Simulation summary

LaGe (Pnma)
functional: GGA-PBEsol
computed band gap: 0.0 eV
expt.: band gap 0 eV (metallic, no gap)

ordered Ge₀.₇₅Sn₀.₂₅ (P-4m2), uniaxial [110] strain of +2.4%
functional: TPSS
computed band gap: 0.0 eV

Ge2SbAlTe5 (P3m1), at 6 GPa
functional: HSE
remark: doubtful: the step to a band edge, which was taken from another method's bands, may not hold here
computed band gap: 0.0 eV

lithium metaarsenite (P4mm)
functional: r²SCAN
computed band gap: 1.5 eV

potassium metaniobate (Amm2), +2% equibiaxial strain in (100)
functional: GGA-PBEsol
computed band gap: 2.2 eV

antimony sesquioxide, nanosheet
functional: PBEsol+D3(BJ)
computed band gap: 3.5 eV

HfOS (P213)
functional: GGA-PBE
computed band gap: 2.9 eV

AgCd₂CCl (Imma), Ima2 ordering
functional: HSE06@PBE
computed band gap: 2.1 eV

HfZrTi2O8 (Cmm2)
functional: HSE
computed band gap: 3.9 eV

germanium carbide (P6₃/mmc), external pressure of 2 GPa
functional: rSCAN
computed band gap: 0.4 eV

Sn₂BiTaO₆ (Pmm2), keeping the Pb₂BiTaO₆ lattice
functional: DFT-LDA
computed band gap: 1.5 eV

ordered Sn₀.₇₅Ge₀.₂₅O₂ (C2/m), -2.4% [010] uniaxial strain, lateral dimensions fixed
functional: PBE0@PBE
computed band gap: 3.8 eV

CdSnO3 (Pnma), +1.5% uniaxial strain along [010]
functional: HSE06@PBE
computed band gap: 2.4 eV
expt.: unstrained CdSnO3 (Pnma): band gap 3.0 eV (powder)

ordered BaZr₀.₅Ti₀.₅O₃ (P4mm)
functional: HSE
computed band gap: 3.9 eV
expt.: BaZr0.5Ti0.5O3 (alloy, Pm-3m): band gap 3.3 eV (diffuse reflectance)

hcp metallic silver (P6₃/mmc), -3% equibiaxial strain in (0001)
functional: LDA (VWN)
computed band gap: 0.0 eV
expt.: unstrained Ag (phase not stated): band gap 0 eV (a metal, no gap)

ordered PtS₀.₇₅Se₀.₇₅Te₀.₅ (Pm), +1.6% [010] uniaxial strain, lateral dimensions fixed
functional: GGA-PBEsol
computed band gap: 0.0 eV